magnesium gallium nitride Mg6Ga2N in Fm-3m, #225
functional: hybrid DFT (HSE06)
volume: 17.7 Å³ per atom

zinc-blende AlP in F-43m, +0.5% biaxial strain in the (110) plane
functional: DFT (PBEsol)
volume: 20.6 Å³ per atom

CGe2Si2 in Imm2, #44
functional: GFN1-xTB (tight binding)
volume: 18.1 Å³ per atom

vanadium molybdenum tungsten sulfide VMoWS4 in Cm, #8
functional: MACE-MPA-0 (machine-learned potential)
remark: not the ground state
volume: 16.0 Å³ per atom

gallium scandium oxide GaScO3 in R3c, #161
functional: DFT (PBEsol)
volume: 10.6 Å³ per atom

N2SeTh2 in P-3m1, #164, ε_[1-100] = -1%, uniaxial
functional: LAK
volume: 20.9 Å³ per atom

cesium sodium indium hydride Cs2NaInH6 in Fm-3m, #225
functional: MS-PBEl
volume: 18.3 Å³ per atom

intermetallic Pd6FeCoAg4 in I4/mmm, #139
functional: PET-OMat-S (machine-learned potential)
remark: not the ground state
volume: 15.5 Å³ per atom

ordered Sn0.6Ge0.4 in Imm2, #44
functional: DFT (PBEsol)
volume: 29.9 Å³ per atom

α-CW, ε_[0001] = +2.4%, uniaxial
functional: DFT (LDA)
volume: 10.3 Å³ per atom
experiment: unstrained CW (P-6m2): volume = 10.32 Å³/atom (diffraction)

La2CrMoO8 in C2, +1% uniaxial strain along [001]
functional: hybrid DFT (HSE06)
volume: 13.6 Å³ per atom

MgGeN2 in R-3m, -3% biaxial strain in the (10-10) plane
functional: DFT (r2SCAN)
volume: 9.0 Å³ per atom

GeSi9Sn2 in P3m1, #156
functional: SCAN
volume: 22.3 Å³ per atom

ordered Mg0.2Zn0.8Se0.8Te0.2 in Cm, #8
functional: PET-OMAD-S (machine-learned potential)
volume: 24.2 Å³ per atom

HfCuRhIn in F-43m
functional: HISS
volume: 16.5 Å³ per atom

S in Cmcm, #63
functional: rev-vdW-DF2
volume: 23.9 Å³ per atom
experiment: S (Fddd): volume = 25.52 Å³/atom (diffraction)